| compound | space group | system | measured | theory | remark | calculated largest energy gap near the Fermi level [eV] | calculated energy gap between occupied and unoccupied states [eV] |
|---|---|---|---|---|---|---|---|
| ZrO2 | Ccce | under +2% of biaxial strain in the (110) plane | unstrained ZrO2 (phase not stated): band gap = 5.8 eV | hybrid DFT (HSE06) | - | 5.685 | 5.685 |
| diamond cubic Si | Fd-3m | - | band gap = 1.1 eV (bulk) | DFT-PBE | - | 0.575 | 0.575 |
| ScPb2NbO6 | Amm2 | neutral O vacancy (next to 2 Sc), 30-atom cell | undoped ScPb2NbO6 (alloy, Pm-3m): band gap = 3.2 eV (optical absorption edge) | DFT-PBEsol | - | 1.577 | 0.885 |
| Mg2Cd4Zn4TeS9 | R3m | middle pair | - | vdW-DF-C09 | doubtful: the cells may differ in a second way, such as a distortion that only some of them made, so their differences needn't come from the stated change | 1.502 | 1.502 |
| Sr2NBr | R-3m | - | - | HSE06@PBE | - | 2.912 | 2.912 |
| InGa2N3 | I-4m2 | C substituting for N (next to 4 Ga), under +2% of biaxial strain in the (001) plane (on the ordered crystal's own axes), 16.7% C | - | DFT (r2SCAN) | - | 1.046 | 0.000 |
| GaAl6P7 | Cm | - | - | r²SCAN0 | - | 3.233 | 3.233 |
| HfZr2TiO8 | I-4 | - | - | HSEsol | - | 5.028 | 5.028 |
| MoSSe | - | substitutional Cl on the Se site (ClSe) in a sheet, Cl doping level: 25% | - | DFT-PBEsol | - | 1.301 | 0.000 |
| PbCdTe2 | R3m | substitutional Zn on the Cd site (ZnCd), sublattice concentration 1/7 | - | DFT (r2SCAN) | doubtful: the k-points may have missed a band edge, or a crossing of bands | 0.997 | 0.997 |
| In3AlP3As | R3m | - | - | DFT-PBEsol | - | 0.687 | 0.687 |
| ScInO3 | R32 | - | - | DFT-PBE | - | 2.813 | 2.813 |